- ZrSnSe2Te2 (space group P-3m1), -1.5% biaxial strain in the (0001) plane: r2SCAN+D3(BJ) lattice constant a 3.875 Å, length of lattice vector c 13.17 Å, crystallographic density Dx 6.043 g cm⁻³, ⟨dNN⟩ 2.803 Å, minimum first-shell coordination distance d_min of Sn 2.894 Å, first-shell Sn bond distance (max.) 2.894 Å
- SnGeSi8 (space group Imm2), [001] axis strained uniaxially by +1%: DFT-PBEsol E_strain 0.703 meV atom⁻¹, uniaxial stress (+ tensile, − compressive) 1.073 GPa
- VTaSiC3 (space group P3m1), +0.5% uniaxial strain along [1-100]: optB88-vdW electronic DOS in a window of about ±0.2 eV centered on the Fermi energy 0.471 states/eV per atom
- HfCo4Al5 (space group P4/mmm): MACE-MPA-0 (machine-learned potential) ΔHf -0.55 eV/atom
- CoAl8 (space group I4/mmm): EAM (force field) (remark: doubtful: the cell is unstable against strain in DFT) compression modulus 88 GPa
- Ir3Rh3Pt2Al8 (space group C2/m): PET-MAD-S 1.6 (machine-learned potential) (remark: doubtful: it relaxed to a cell whose proportions differ from the given one's by over 8%) θD^el 346.3 K
- half-Heusler TiNiGe (space group F-43m): DFT-PBEsol volume 14.6 A^3/atom
- AuZnI3 (space group C2/m): r2SCAN+rVV10 (remark: doubtful: the cell's symmetry or starting geometry may have kept it from a lower structure) ΔHf -0.45 eV/atom
- Ba2PbSi2O7 (space group I4/mmm), at p = 10 GPa: DFT-PBEsol harmonic mean of the directional hole effective masses 1.093 m_0
- ScZnAlSn (space group Pmmm): DFT (LDA) volume 17.7 A^3/atom
- Sr2YFe3O9 (space group P-3m1): vdW-DF-cx electronic DOS in a window of about ±0.4 eV centered on the Fermi energy 0.334 states/eV per atom, spin polarisation near the Fermi level -50.59 %, maximum atom-resolved spin moment 2.797 Bohr magnetons
- MnCo3Fe2Ni2 (space group P-4m2): MS-B86bl (remark: not the ground state) magnetization M 1.85 μB/atom
- C10H2Cl2O2S2 (space group C2/c): rVV10 harmonic mean of the directional hole effective masses 1.578 m_0
- NaCrSe2 (space group R-3m): DFT-PBEsol calculated band gap Eg 0.73 eV
- Pt5ZnSi (space group P4/mmm): DFT-HSE06 compression modulus 225 GPa
- AuAsSe (space group P21/m), at 3 GPa: WC calculated band gap Eg 0.00 eV
- Mg2GeO4 (space group I-42d): MACE-MPA-0 (machine-learned potential) volume 12.6 A^3/atom [experiment: Mg2GeO4 (Fd-3m): volume 10.01 Å³/atom (diffraction)]
- CdGeMg2O4 (space group Pmm2), at the lattice parameters of CdSnMg2O4: r2SCAN+rVV10 median ħω of optical transitions 5.059 eV
- Ba3Fe2CuO8 (space group Pmmm), at the lattice parameters of Sr3Fe2CuO8: DFT-PBEsol calculated band gap Eg 0.00 eV
- Ni4Au3 (space group I4/mmm), spins ferromagnetic: r2SCAN-L electronic DOS in a window of about ±0.4 eV centered on the Fermi energy 0.965 states/eV per atom, spin polarisation near the Fermi level -58.92 %, maximum atom-resolved spin moment 0.600 Bohr magnetons
- CsCaSbCl6 (space group P312): DD-r2SCANH E_onset (α = 10 μm⁻¹) 5.994 eV, reflectance R at λ = 589 nm 6.461 %, RI at 589 nm 1.682, extinction coefficient k at 589 nm 0.000, RI at 193 nm 1.803, extinction coefficient k at 193 nm 2.005
- AgAuSn (space group F-43m): DFT (LDA) (remark: without LO-TO splitting) maximum zone-center phonon frequency (no LO-TO splitting) 159 cm-1
- Zn4SeTe2S (space group Cm), [001] axis strained uniaxially by +0.8%: SG4 harmonic mean of the directional hole effective masses 0.255 m_0, E_strain 0.287 meV atom⁻¹, uniaxial stress (+ tensile, − compressive) 0.545 GPa
- NbVI6 (space group P-31m): r2SCAN+D3(BJ) ΔHf -0.94 eV/atom